Computed values

## trigonal Lu5O9Y (space group P3m1)
r2SCAN results
direction-averaged hole mass m_h (harmonic mean): 1.059 m0

## tetragonal Al2YZn2 (space group I4/mmm)
r2SCAN+rVV10 results
volume: 18.0 A^3/atom

## monoclinic CdCu2S2SiTe2 (space group C2)
r2SCAN+D3(BJ)-ATM results
E_form: -0.42 eV per atom

## trigonal Al9CuMoW (space group P312)
r2SCAN+SOC results
near-Fermi-level density of states (DOS, window half-width ≈ 0.4 eV): 0.445 states/eV per atom

## tetragonal CSi7 (space group P-4m2), -2.4% biaxial strain in the (110) plane
GFN1-xTB (tight binding) results
volume: 18.4 A^3/atom

## tetragonal ordered Hf0.5Ti0.5Al (space group P4/mmm), +1.5% shear strain between [001] and [110]
PBEsol results
minimum optical phonon frequency ω_min at the Γ point (imaginary modes negative): 209.7 cm^-1

## cubic MoZn4Zr (space group F-43m)
r2SCAN results
λ: 0.215
electron mean free path λ (300 K): 7.287 nm

## tetragonal Ni3Sn (space group I4/mmm)
PBEsol+DMFT results
calculated E_gap: 0.00 eV
lab value: Ni3Sn (P63/mmc): band gap = 0 eV (metallic, no gap)

## Cd2ZnSe3 (space group Cmc21), on the lattice of Cd2ZnS3
GW (G0W0@r2SCAN) results
calculated E_gap: 2.22 eV
lab value: unstrained Cd2ZnSe3 (alloy, P63mc): band gap = 1.99 eV (295 K, photoluminescence)

## BaHBrCl (space group Pm), at 4 GPa
r2SCAN results
remark: without LO-TO splitting
ω_max(Γ): 4391 cm^-1

## In4Ga3P2As5 (space group R3m)
PBEsol results
remark: without LO-TO splitting
ω_max(Γ): 323 cm^-1

## rhombohedral ordered Cd0.4Hg0.6Te (space group R3m)
PBEsol results
minimum optical phonon frequency ω_min at the Γ point (imaginary modes negative): 16.63 cm^-1
κ_l,avg (300 K): 1.653 W/(m K)
lattice thermal conductivity perpendicular to the c axis at room temperature: 1.807 W/(m K)
average κ_L at room temperature (isotopically pure): 1.662 W/(m K)
lab value: Cd0.4Hg0.6Te (alloy, F-43m): thermal conductivity = 0.924 W/(m K) (298 K, laser flash)

## tetragonal O2Pb3Y6 (space group I4/mmm)
HSE06 results
calculated E_gap: 0.00 eV

## rhombohedral Cu3S3SeV (space group R3m)
HSE06 results
calculated E_gap: 1.94 eV

## cubic BiMgTl (space group F-43m)
HSEsol results
effective mass of electrons: 0.15 m0

## alpha-V2O5 (space group Pmmn), +3% biaxial strain in the (100) plane
r2SCAN results
static ε_r: 16.0
lab value: unstrained V2O5 (Pmmn): static permittivity = 13.84